DFT results

Calculations on monoclinic InAl2NSb2 (Cm) with PET-OMat-S (machine-learned potential) yield a Voigt–Reuss–Hill shear modulus of 19.61 GPa, an E_Hill of 49.88 GPa, a ν_VRH of 0.272, a longitudinal acoustic velocity (polycrystalline average) of 3.543 km/s, a transverse elastic wave velocity in the polycrystal of 1.984 km/s and a Debye temperature ΘD from the average sound velocity of 228.9 K. With GAM, we obtain for tetragonal Y3Ru2Zn (P4/mmm) a calculated band-gap energy of 0.00 eV. Calculations on trigonal PdAg2Br6 (P-31m) with WC (remark: without LO-TO splitting) yield a top zone-centre optical mode of 208 cm-1. With r²SCAN, we obtain for orthorhombic Rb3AgI4 (Cmmm) (at the lattice parameters of Rb3InI4) a calculated direct band gap of 3.168 eV. Calculations on C15 TiCo2 (Fd-3m) (+2% biaxial strain in the (110) plane) with PBEsol yield an atomic volume of 12.0 Å³ per atom. Measurements on unstrained TiCo2 (Fd-3m) find a volume of 12.55 Å³/atom (diffraction). Calculations on ZrNbCGe (P-3m1) with LDA yield a formation energy per atom of -0.75 eV per atom. With r2SCAN+D3(BJ), we obtain for tungstenite (WS2) (P63/mmc) (at a pressure of 2 GPa) a relative volume variation of -3.512 %. Calculations on tetragonal AgYSn2 (P4/mmm) with PBEsol (remark: doubtful) yield an average vF of 6.326 10⁵ m/s.